## Fe (space group Fm-3m)
PBEsol results
remark: doubtful
net magnetic moment μ: 0.4 μB per atom
observed: Fe (phase not stated): saturation moment per atom 2.22 μB (bulk crystalline)

## Se5 Ta1 V1 (space group Pm), at p = 2 GPa
PBE results
net magnetic moment μ: 0.1 μB per atom

## Ca3 Cr1 N3 (space group P63/m), at p = 5 GPa
LDA results
net magnetic moment μ: 0.0 μB per atom

## Co5Pt3Pd2 (space group P2/m), spins ferromagnetic
LDA (VWN) results
net magnetic moment μ: 1.1 μB per atom

## Co1 Na1 O4 Ta1 (space group P4322)
PBE+U results
net magnetic moment μ: 0.0 μB per atom

## V2NbMoO8 (space group Cmmm), +2% biaxial strain in the (100) plane, other dimensions held
PBE results
net magnetic moment μ: 0.4 μB per atom

## chromium(II,III) oxide (space group Fd-3m), at p = 8 GPa
PBE results
net magnetic moment μ: 0.3 μB per atom

## As2 Co1 Li2 Mn1 (space group P-4m2), (001) biaxial strain, ε = -2.4%
PBEsol results
net magnetic moment μ: 0.4 μB per atom

## Fe1 Mn1 Ni3 Pd3 (space group P2/m)
WC results
net magnetic moment μ: 1.2 μB per atom

## L10 CoPd
RPBE results
net magnetic moment μ: 1.1 μB per atom
observed: CoPd (alloy, Fm-3m): saturation moment per atom 1.165 μB (magnetic induction)

## Co2 O4 Ru1 (space group Imma)
HSE03 results
net magnetic moment μ: 0.4 μB per atom

## L12 Ni3Fe, at the lattice parameters of Ni3Al
revPBE results
net magnetic moment μ: 1.2 μB per atom
observed: unstrained Ni3Fe (Pm-3m): saturation moment per atom 1.183 μB (magnetic induction)

## Al1 Fe3 Ge1 Mo3 (space group Pm), (010) in-plane biaxial strain of +2.4%, no out-of-plane cell relaxation
SCAN results
net magnetic moment μ: 0.9 μB per atom

## Fe1 Ni3 Pd1 Pt3 (space group P-4m2)
PBEsol results
net magnetic moment μ: 0.8 μB per atom

## PdCo2 (space group P-3m1)
r²SCAN results
net magnetic moment μ: 1.4 μB per atom

## Cu1 Fe1 (space group P-6m2)
PBE results
net magnetic moment μ: 1.2 μB per atom
observed: Cu1 Fe1 (alloy, Fm-3m): saturation moment per atom 1.162 μB (0 K, saturation magnetization)

## Ba1 Bi2 Mn2 (space group I4/mmm)
PBE results
net magnetic moment μ: 0.0 μB per atom

## Fe3 Pt3 Sc1 Ta1 (space group P-4m2), (001) biaxial strain, ε = +2%
AM05 results
net magnetic moment μ: 0.7 μB per atom

## BiNi3F12 (space group Im-3m)
r²SCAN results
net magnetic moment μ: 0.4 μB per atom

## β-Fe2PO5, at p = 5 GPa
PBEsol results
net magnetic moment μ: 0.0 μB per atom

## hcp cobalt
LDA results
net magnetic moment μ: 1.5 μB per atom
observed: saturation moment per atom 1.72 μB (from saturation magnetisation)

## Li2 Mn1 N2 (space group P-3m1)
PBEsol results
net magnetic moment μ: 0.6 μB per atom

## Co2 Ni1 Pd1 (space group P21/m)
rSCAN results
net magnetic moment μ: 1.2 μB per atom

## Nb1 Se8 Ti2 V1 (space group Pmmm)
PBE results
net magnetic moment μ: 0.1 μB per atom